CoPd3Fe2 (Amm2) was studied in RPBE, where its density of states within about 0.2 eV of the Fermi level equals 0.958 states/eV per atom, its spin polarisation near the Fermi level equals -72.11 % and its largest spin moment on one atom equals 2.863 μB.
VPtTe4 (C2/m) (-1.5% uniaxial strain along [001]) was studied in LDA, where its density of states within about 0.2 eV of the Fermi level equals 0.617 states/eV per atom, its spin polarisation near the Fermi level equals 45.21 % and its largest spin moment on one atom equals 1.489 μB.
Within LDA, cubic Laves phase ZrFe2 is found to have a density of states within about 0.2 eV of the Fermi level of 1.364 states/eV per atom, a spin polarisation near the Fermi level of -17.01 % and a largest spin moment on one atom of 1.377 μB. As measured, it has an ordered moment of 2.11 μB (for Fe, leaving out a diffuse negative magnetisation, at 4.2 K, by polarised neutron diffraction, on a single crystal).
Within r2SCAN+D3(BJ), Cd2GeZnS4 (Amm2) (at 6 GPa) is found to have a density of states within about 0.2 eV of the Fermi level of 0.092 states/eV per atom.
Within GGA-PBEsol, PrBi2O4I (P4/mmm) (at 8 GPa) is found to have a density of states within about 0.2 eV of the Fermi level of 1.047 states/eV per atom, a spin polarisation near the Fermi level of 97.15 % and a largest spin moment on one atom of 1.744 μB.
Within GGA-PBE, WGa2B2 (Imm2) (-2.4% biaxial strain in the (100) plane, other dimensions held) (remark: doubtful) is found to have a density of states within about 0.2 eV of the Fermi level of 0.051 states/eV per atom and an energy relative to the unstrained cell of 20.06 meV/atom.
Ta2SSe3 (P3m1) was studied in PBE+D3(BJ), where its density of states within about 0.2 eV of the Fermi level equals 0.767 states/eV per atom.
Within GGA-PBE, CaOsO2Se (P4/mmm) is found to have a density of states within about 0.2 eV of the Fermi level of 0.434 states/eV per atom.
Within PBE+D3(BJ), WVS2Te2 (P-6m2) (on the lattice of WMoS2Te2) is found to have a density of states within about 0.2 eV of the Fermi level of 0.392 states/eV per atom, a spin polarisation near the Fermi level of -38.98 % and a largest spin moment on one atom of 0.699 μB.
Within GGA-PBEsol, Ag3Cu3Sn2 (Pm) is found to have a density of states within about 0.2 eV of the Fermi level of 0.236 states/eV per atom.
Within GGA-PBE, WMo3 (P4/mmm) (+1.5% biaxial strain in the (001) plane) is found to have a density of states within about 0.2 eV of the Fermi level of 0.564 states/eV per atom and a mean Fermi velocity of 4.812 10⁵ m/s.
CuCdGaO3 (P3m1) (at 4 GPa) was studied in r²SCAN (remark: doubtful: the average over energy may be far from the value at the Fermi level itself, and can even change the other way), where its density of states within about 0.2 eV of the Fermi level equals 0.639 states/eV per atom.